Calculated properties

crystal, symmetry, system, measured, functional, remark, result
Nb3Mo3Ni2, P4mm, -, -, PBEsol, -, volume per atom 15.0 Å³/atom
Ge₂HfSe₂Te₂, "C2/m, no. 12", -, -, LDA, -, density of electronic states g(E) within roughly 0.2 eV on either side of the Fermi level 0.140 states/eV per atom
FeHf₃, "Cmcm, no. 63", +2% biaxial strain parallel to (001), -, PBEsol, -, volume per atom 19.0 Å³/atom
Cs2HfCl4Br2, C2/m, -, -, HSE06, -, volume per atom 34.8 Å³/atom
HfLu₂SrO₆, "R3̄, no. 148", at the lattice parameters of SrLa₂HfO₆, -, r2SCAN, -, electron effective mass m* 0.45 m0
AlGaSrS₄, "P4/nbm, no. 125", -, -, PET-OMat-S (machine-learned potential), -, formation enthalpy -1.31 eV per atom
TlHBr2, I4/mcm, +4.5% shear strain between [110] and [001], -, HSE06, -, average nearest-neighbor distance ⟨d_NN⟩ 2.134 Å; shortest center-to-vertex distance in the Tl coordination polyhedron 3.444 Å; longest Tl–neighbour distance in the first coordination sphere 3.575 Å
Sc3S4, C2/m, -, -, r2SCAN, -, cell length a 12.23 Å; b-axis length 3.684 Å; cell parameter along the c axis 6.408 Å; mass per unit volume 3.087 g/cc; average nearest-neighbor distance ⟨d_NN⟩ 2.564 Å; β angle of the conventional unit cell 101.3 °
SiGe5, P21/m, -, -, PBEsol, doubtful: the gap is so narrow that the bands may be inverted, hole effective mass m_h* harmonically averaged over directions 0.065 m0
zircon (ZrSiO₄), -, -, band gap 7.1 eV (estimate from synchrotron-excited luminescence spectra), WC, -, calculated band-gap energy 4.42 eV
SnPb₄Se₃Te₂, "R3̄m, no. 166", -, -, PET-OMat-S (machine-learned potential), -, formation enthalpy -0.47 eV per atom
SnSc₃C₂, "P6₃/mmc, no. 194", -, -, HSE06, -, volume per atom 16.7 Å³/atom
Mg3Cd2HgSe6, P3m1, at 8 GPa, -, HSE06, -, calculated min. direct gap 1.969 eV; hole effective mass m_h* harmonically averaged over directions 0.408 m0
SrHOCl, C2/m, -, -, HSE06+BSE, -, binding energy of the lowest zero-momentum exciton 0.899 eV; excitation energy of the lowest-lying bright excitonic state 5.501 eV; BSE refractive index at 589 nm 1.760
C₇H₅AtO₂, "P2₁, no. 4", -, -, DD-r2SCANH, -, calculated min. direct gap 4.138 eV
LiGe₂, "R3̄m, no. 166", uniaxial [0001] strain of +2%, -, r2SCAN, -, cell length a 3.919 Å; mass per unit volume 4.193 g/cc; average nearest-neighbor distance ⟨d_NN⟩ 2.572 Å; average Poisson strain -0.086 %
Hf2VB6, P6/mmm, -, -, r2SCAN-L, -, formation enthalpy -0.84 eV per atom
Cu₅Fe₃, "P2/m, no. 10", -, -, PBEsol, doubtful, volume per atom 11.4 Å³/atom
IrRu7, Fm-3m, -, -, PBEsol+DMFT, -, long-time d-shell moment in the paramagnet (maximum over sites) 0.151 μ_B; maximum equal-time d-shell moment 1.604 μ_B; quasiparticle mass renormalisation 1.200
europous iodide (EuI₂), "Pnma, no. 62", -, -, HSE06, -, electron effective mass m* 0.67 m0
C16H12N2O8PtS4, P-1, at 4 GPa, -, r2SCAN+rVV10, doubtful, hole effective mass m_h* harmonically averaged over directions 8.472 m0
BaHfS4, C2/c, -, -, SevenNet-l3i5 (machine-learned potential), -, volume per atom 30.9 Å³/atom
GaCo₆Cu₅, "Cmmm, no. 65", -, -, SOGGA, -, calculated band-gap energy 0.00 eV
orthorhombic CaZrO3, Pnma, -1.6% uniaxial strain along [010], unstrained CaZrO3 (Pnma): volume 12.87 Å³/atom (diffraction), PET-OMAD-S (machine-learned potential), -, volume per atom 12.6 Å³/atom